At the M06-SX level, BeZnPb2N4 [I-4] shows a theoretical minimum direct band gap of 0.647 eV.
At the HSE level, monoclinic BeSSe5Zn5 [Pm, monoclinic] (external pressure of 1.5 GPa) shows a theoretical minimum direct band gap of 2.845 eV.
At the HSE level, tetragonal Cd4SeTe4Zn [I-4m2, tetragonal] (biaxially strained by -0.75% in the (001) plane) shows a theoretical minimum direct band gap of 1.460 eV, an E_strain of 0.546 meV atom⁻¹ and a mean in-plane normal stress in the tension-positive convention of -0.357 GPa.
At the HSE06+D3(BJ) level, monoclinic SSeTe2Ti2 [Pm, monoclinic] (at the lattice parameters of Hf2SSeTe2) (remark: doubtful: the gap is so narrow that the bands may be crossed or inverted) shows a theoretical minimum direct band gap of 0.257 eV.
At the HSE level, tetragonal C2Ca [P42/mnm, tetragonal] shows a theoretical minimum direct band gap of 3.560 eV.
At the HSE level, rhombohedral CdMgO2 [R3m, rhombohedral] ((0001) biaxial strain, ε∥ = +3.6%, ε⊥ = 0) shows a theoretical minimum direct band gap of 2.120 eV.
At the r2SCAN+D3(BJ)-ATM level, tetragonal NbO4Y [I41/amd, tetragonal] (strained +3% in shear between [100] and [001]) shows a theoretical minimum direct band gap of 4.604 eV. Experimentally, unstrained NbO4Y (monoclinic fergusonite, C2/c) has a band gap of 4.56 eV (powder, 300 K, diffuse reflectance).
According to HSEsol+SOC, orthorhombic BaCaO6Sn2 [Imm2, orthorhombic] has a theoretical minimum direct band gap of 3.324 eV.
At the HSE level, rhombohedral CdHgS2 [R3m, rhombohedral] shows a theoretical minimum direct band gap of 1.101 eV.
At the SCAN0 level, monoclinic MoO12W3 [Pm, monoclinic] (biaxially strained by +0.8% in the (001) plane) shows a theoretical minimum direct band gap of 3.335 eV.
At the HSE level, trigonal Al3In3NP5 [P3m1, trigonal] (under uniaxial strain of +1.5% in the [1-100] direction) shows a theoretical minimum direct band gap of 0.271 eV, an E_strain of 1.864 meV atom⁻¹ and an axial stress under uniaxial loading (tensile positive) of 1.826 GPa.
According to HSE, B2AsN [P-4m2] has a theoretical minimum direct band gap of 0.929 eV.
According to HSE03+SOC, monoclinic Br2CsFSn [P21/m, monoclinic] (external pressure of 6 GPa) has a theoretical minimum direct band gap of 3.472 eV.
At the HSE level, cubic Be3Se4Zn [P-43m, cubic] (external pressure of 8 GPa) shows a theoretical minimum direct band gap of 3.400 eV.
At the r2SCAN0 level, orthorhombic BaCaCdSe3 [Cmcm, orthorhombic] (at the lattice parameters of BaCaCdS3) shows a theoretical minimum direct band gap of 3.907 eV.
According to WC, trigonal N2SeTh2 [P-3m1, trigonal] (under uniaxial strain of +2% in the [1-100] direction) has a theoretical minimum direct band gap of 1.428 eV.
According to r2SCAN+rVV10, rhombohedral CaN2Zr [R-3m, rhombohedral] (external pressure of 3 GPa) has a theoretical minimum direct band gap of 1.406 eV.
At the DD-RSH-CAM level, RbSrSb [P4/nmm] shows a theoretical minimum direct band gap of 2.098 eV.
According to evGW0@r2SCAN, RbIO3 [R3m] (on the lattice of CsIO3) has a theoretical minimum direct band gap of 5.808 eV. Experimentally, unstrained RbIO3 (R3m) has a band gap of 4.0 eV (powder).
According to GGA-PBEsol, Pb2SSe [P-4m2] has a theoretical minimum direct band gap of 0.518 eV. Measurements on PbS0.5Se0.5 (alloy, Fm-3m) find a band gap of 0.33 eV (300 K).
According to LDA, tetragonal H2SeSr2 [I4/mmm, tetragonal] has a theoretical minimum direct band gap of 2.259 eV.
According to HSEsol, tetragonal As2Cd2CsK [P4mm, tetragonal] (at the lattice parameters of RbKCd2As2) has a theoretical minimum direct band gap of 1.021 eV.
According to GGA-PBEsol, monoclinic Al2O4Sr [C2, monoclinic] (biaxially strained by +0.75% in the (010) plane) has a theoretical minimum direct band gap of 4.285 eV. In experiments on unstrained Al2O4Sr (P21), the optical gap is 6.5 eV (onset of fundamental absorption in VUV spectra).
According to HSE, orthorhombic Mg3SeTe3Zn [Pmm2, orthorhombic] has a theoretical minimum direct band gap of 2.503 eV.